First-principles data

r2SCAN gives titanium gallium nitride (Ti$_{2}$GaN) in R$\bar{3}$m (under +2.25% shear between [1$\bar{1}$00] and [0001]) a density of states within about 0.2 eV of the Fermi energy of 0.408 states/eV per atom, a ⟨v$_{F}$⟩ of 3.540 10⁵ m/s, an elastic strain energy of 2.116 meV/atom and a shearing stress (τ) of 2.371 GPa.
GAM predicts that strontium platinum arsenide (SrPtAs) in P6$_{3}$/mmc has a volume per atom of 25.0 Å³/atom.
PBEsol gives Ni3AuIn4 in Im-3m a bulk modulus of 128 GPa.
r2SCAN gives zirconium titanium silicide (ZrTiSi$_{2}$) in Amm2 a λ of 0.162 and an electron MFP at 300 K of 15.79 nm.
PBEsol gives InSi2 in R-3m a volume per atom of 20.7 Å³/atom.
AFQMC gives cubic perovskite SrSiO$_{3}$ (15 GPa) a volume per atom of 9.2 Å³/atom. Experiment gives SrSiO3 (C2/c) at ambient pressure a volume of 14.92 Å³/atom (293 K, diffraction).
TASK predicts that GaPbIO6 in P312 has an effective mass of electrons of 0.63 m_e.
r2SCAN predicts that Fe2NiSi in F-43m has an a of 5.624 Å, a density ρ of 7.412 g/cc and a mean nearest-neighbor separation of 2.435 Å. Experiment gives it a = 5.671 Å (inverse Heusler, Hg2CuTi type, XRD refinement).
WC gives intermetallic TaZn in P4/mmm (remark: doubtful) a free-carrier plasma energy in the c direction of 3.755 eV.
HSE06 predicts that CdSbO2I in P21/m has a transverse acoustic velocity v$_{T}$ in polycrystalline form of 1.557 km s⁻¹ and an elastic-constant Debye temperature T$_{D}$ of 189.1 K.
r2SCAN+D4 predicts that H$_{2}$InI$_{3}$Br$_{2}$ in P1 has a volume per atom of 34.8 Å³/atom.
r2SCAN+SOC gives tantalum nitride (Ta$_{3}$N) in P$\bar{6}$m2 a volume per atom of 14.7 Å³/atom.
PBEsol+DMFT gives CaMnBr$_{4}$Cl$_{2}$ in C2 a largest persistent d-electron local moment in the paramagnet of 3.364 μB and a largest instantaneous d-electron local moment of 3.569 μB.
PBEsol predicts that intermetallic TaV$_{2}$Pd$_{2}$ in Fmmm (remark: doubtful: it relaxed to a cell whose proportions differ from the given one's by over 8%) has a density of states within about 0.4 eV of the Fermi energy of 0.962 states/eV per atom, a maximum zone-centre vibrational frequency of the computational cell of 260.7 cm-1 and an enthalpy of mixing ΔH$_{mix}$ from the I4/mmm end members Ta$_{3}$Pd$_{2}$ and V$_{3}$Pd$_{2}$ of 63.78 meV/atom.
PBEsol gives Ba$_{5}$SrO$_{2}$Se$_{4}$ in C2/m a harmonic average of the effective mass of holes over crystal directions of 0.601 m_e, an arithmetic mean of the Voigt and Reuss shear moduli of 18.09 GPa, an isotropic Young's modulus in the Voigt–Reuss–Hill (VRH) scheme of 46.02 GPa, a Poisson's ratio (Voigt–Reuss–Hill average) of 0.272 and a longitudinal acoustic velocity (polycrystalline average) of 3.310 km s⁻¹.
PBEsol gives MgSc2In in P4/mmm a density of states within about 0.2 eV of the Fermi energy of 0.885 states/eV per atom, a ⟨v$_{F}$⟩ of 2.648 10⁵ m/s, an arithmetic mean of the Voigt and Reuss shear moduli of 38.54 GPa, an isotropic Young's modulus in the Voigt–Reuss–Hill (VRH) scheme of 96.29 GPa, a single-crystal elastic constant C11 of 114.2 GPa and a single-crystal elastic constant C12 of 19.14 GPa.
r2SCAN gives Nb3MoCo2 in Fmm2 a density of states within about 0.2 eV of the Fermi energy of 0.883 states/eV per atom, a directionally averaged bare plasma frequency of 3.263 eV and a product of resistivity and electron mean free path, averaged over directions of 13.82 10⁻¹⁶ Ω m².
HSE06 gives calcium magnesium bismuth hydride (CaMgBiH) in P4/nmm (remark: without LO-TO splitting) a highest-frequency Γ mode without LO–TO splitting of 766 cm-1.
PET-MAD-S 1.6 (machine-learned potential) gives scandium zirconium ruthenium silicide (Sc$_{2}$ZrRu$_{3}$Si$_{3}$) in Amm2 a bulk modulus of 158 GPa.
LAK gives Ba4AsBr2Cl3 in #44 (remark: doubtful: it includes the strain energy of another functional's geometry) a formation enthalpy of -2.47 eV per atom.
LDA predicts that sodium silver fluoride (NaAgF$_{2}$) in P2$_{1}$/m (+2% [100] uniaxial strain, lateral dimensions fixed) has an elastic strain energy of 1.867 meV/atom and a uniaxial stress (+ tensile, − compressive) of 2.377 GPa.
WC predicts that ZrHfN2 in Pmma has a density of states within about 0.2 eV of the Fermi energy of 0.272 states/eV per atom.
r2SCAN+rVV10 gives InSbS$_{3}$ in Cmc2$_{1}$ (at the lattice parameters of InAsS$_{3}$) a computed minimum direct band gap of 1.459 eV.
HSE06 gives In$_{2}$GaP$_{2}$Sb in I$\bar{4}$m2 (0.5 GPa) a computed minimum direct band gap of 0.824 eV.
SevenNet-l3i5 (machine-learned potential) predicts that intermetallic La$_{3}$CoSn in Pm$\bar{3}$m has a volume per atom of 31.0 Å³/atom.
LDA gives Ta3Cu in Pm-3n a Poisson's ratio (Voigt–Reuss–Hill average) of 0.322, a longitudinal acoustic velocity (polycrystalline average) of 4.552 km s⁻¹, a transverse acoustic velocity v$_{T}$ in polycrystalline form of 2.331 km s⁻¹ and an elastic-constant Debye temperature T$_{D}$ of 309.5 K.
PBEsol gives Ba$_{3}$Zn$_{3}$AsP$_{2}$H$_{3}$ in R3 an effective mass of electrons of 0.20 m_e.
MACE-MPA-0 (machine-learned potential) gives HfTa2CN2 in I4mm a formation enthalpy of -1.17 eV per atom.
r2SCAN+SOC gives intermetallic HfRh$_{2}$Ga in Immm a density of states within about 0.4 eV of the Fermi energy of 0.278 states/eV per atom.
r2SCAN gives Na$_{2}$PbOTe in P4/mmm a density ρ of 5.973 g/cc, a mean nearest-neighbor separation of 2.577 Å, an a of 4.713 Å, a c-axis lattice parameter of 4.965 Å and a Pb-site bond length averaged over the 2 nearest neighbours of 2.483 Å.
PET-MAD-S 1.6+D3(BJ) (machine-learned potential) gives Zn4S2SeTe in Pm (-0.8% uniaxial strain along [100]) a volume per atom of 22.0 Å³/atom.
GFN1-xTB (tight binding) gives indium phosphide (InP) in P$\bar{6}$m2 a volume per atom of 20.8 Å³/atom. In the lab, InP (F-43m) shows a volume of 25.03 Å³/atom (diffraction).